Computed values

Sb2C6AsF9 (Pm, No. 6) | r2SCAN+rVV10 | elastic shear modulus 30 GPa | elastic modulus 75 GPa
ordered Cs0.8Rb0.2Br (R-3m, No. 166) | HSEsol | formation enthalpy -1.91 eV atom⁻¹
potassium cadmium tin telluride (K2CdSnTe4) (I-42m, No. 121) | r2SCAN+rVV10 | formation enthalpy -0.79 eV atom⁻¹
Ca6Ti6GeF40 (P1) | r2SCAN+U | volume 16.2 A^3/atom
Ba2CuUO6 (I4/m) | r2SCAN+U | calculated min. direct gap 1.35 eV
iron scandium iridium oxide (FeScIrO6) (P42nm, No. 102) | r2SCAN+U | site magnetic moment (max.) 3.90 μB | magnetisation μ0M 0.23 T | abs((N_↑ − N_↓)/(N_↑ + N_↓)) at EF 8 % | energy of the lowest non-ferromagnetic order relative to the ferromagnetic state 37 meV per magnetic atom
Mn3(CO3)F5 (P-62m, No. 189) | r2SCAN+U | magnetic moment per atom 0.00 Bohr magnetons per atom
cesium copper iron chloride (Cs2CuFeCl6) (I4/mmm, No. 139) | r2SCAN | magnetic moment per atom 0.00 Bohr magnetons per atom
HfMoO4(TeO3) (P21/m, No. 11) | r2SCAN+D4 | volume 16.8 A^3/atom
KB2H7 (Pbca, No. 61) | DD-r2SCANH | calculated Eg 10.29 eV
copper tantalum sulfide (CuTaS2) (Pnma, No. 62) | HSE06 | calculated min. direct gap 1.20 eV | calculated SOC-corrected band gap 0.19 eV
molysite (FeCl3) | r2SCAN+rVV10 | reaction energy for Cl2 evolution 2.34 eV per molecule | mass of Cl2 liberated in step 1 per unit mass of starting material 21.9 %
CuInGeS4 (Imma, No. 74) | r2SCAN+rVV10 | calculated Eg 0.31 eV
SrNi2Zn2 intermetallic (I4/mmm, No. 139) | r2SCAN | formation enthalpy -0.13 eV atom⁻¹
thallium fluoride (Tl3F7) (C2/c, No. 15) | r2SCAN+rVV10 | volume 16.5 A^3/atom
manganese iron silicide (Mn4Fe2Si3) (Amm2, No. 38) | r2SCAN | site magnetic moment (max.) 3.21 μB | magnetisation μ0M 1.68 T | abs((N_↑ − N_↓)/(N_↑ + N_↓)) at EF 61 % | energy of the lowest non-ferromagnetic order relative to the ferromagnetic state 34 meV per magnetic atom
hexagonal CrSi2 | r2SCAN | volume 11.6 A^3/atom; vs experiment: volume = 12.02 Å³/atom (diffraction)
barium gadolinium scandium oxide (Ba3Gd2Sc2O9) (R32, No. 155) | r2SCAN | mass density 6.29 g/cm³ | decomposition energy ΔEd (compound minus competing phases) -3 meV atom⁻¹ | cohesive energy 6.44 eV atom⁻¹
silver gold indium selenide (Ag3Au2In5Se10) (C2, No. 5) | HSE06 | calculated min. direct gap 1.01 eV
defect chalcopyrite ZnGa2S4 (I-4, No. 82) | vdW-DF3-opt2 | mass density 3.81 g/cm³ | decomposition energy ΔEd (compound minus competing phases) -32 meV atom⁻¹; vs experiment: density = 3.8 g/cm³ (defect chalcopyrite, structure assignment uncertain)
TcCl2F2 (I-42m) | r2SCAN | magnetic moment per atom 0.00 Bohr magnetons per atom
Ce3AcTe2F8 (P-6m2) | r2SCAN+U | formation enthalpy -3.88 eV atom⁻¹
Ti3FeOs4 intermetallic (Im-3m, No. 229) | r2SCAN | mass density 14.00 g/cm³ | decomposition energy ΔEd (compound minus competing phases) 66 meV atom⁻¹ | cohesive energy 6.94 eV atom⁻¹ | DOS at EF 0.48 per eV per atom
Mn2OSe (I-42d) | r2SCAN | energy by which the lowest altermagnetic ordering is favored over its best non-AM competitor 5.5 meV per magnetic atom